Ti2WSi2 (P4/mbm) / DFT-HSE06 (remark: without LO-TO splitting) / highest zone-center phonon: 501 cm-1
Sn7Ge3PbSi (P3m1), at 1.5 GPa / r²SCAN+SOC / calculated band gap: 0.0 eV
Fe2NiGa (F-43m), on the lattice of Fe2NiSi / optB88-vdW / magnetic moment: 1.2 μB/atom [experiment: unstrained Fe2NiGa (inverse Heusler, Hg2CuTi type, F-43m): saturation moment per atom = 1.222 μB (SQUID magnetometry)]
ScTaGa (P4/nmm) / DFT-r2SCAN / lattice constant a: 3.930 Å / lattice constant c: 7.518 Å / density: 8.456 g/cm³ / mean distance to the nearest neighbour: 2.807 Å
In2GaAlO6 (P-6m2) / DFT-PBEsol / calculated band gap: 1.8 eV
Y2C3N6 (C2/m) / DFT-r2SCAN / electron effective mass: 0.80 m_e
Al2Si2O7 (C2/m) / DFT-PBEsol / hole mass (harmonic mean over directions): 1.930 m_e / shear modulus (Hill average): 82.13 GPa / Young's modulus (Hill average): 216.9 GPa / Poisson's ratio (Hill average): 0.320 / longitudinal speed of sound in a polycrystal: 9.530 km/s
KRbAuBr3Cl (Pm) / HISS / volume: 35 Å³/atom
Ba2O5I (C2) / DFT-PBEsol / formation energy: -1.8 eV/atom
ZrNbMo (I4mm) / r²SCAN+rVV10 / volume: 19 Å³/atom
W3Ag (Pm-3m) / AM05 / formation energy: 0.5 eV/atom
Ru3Zn2Ge (P2/m) / HSEsol / density of states within about 0.4 eV of the Fermi level: 0.740 states/eV per atom
ordered InP0.6As0.4 (I-4m2) / PBE0 / calculated smallest direct gap: 1.358 eV [experiment: InP0.6As0.4 (alloy, F-43m): band gap = 0.93 eV (film, 4 K, photoluminescence)]
AlGaB2Sb3As (Pm) / TASK / hole mass (harmonic mean over directions): 0.187 m_e
NbMoAg2Al4 (P-4m2) / DFT-PBEsol / volume: 16 Å³/atom
Zn3S2Te (P6_3mc) / DFT-PBEsol / bulk modulus: 65 GPa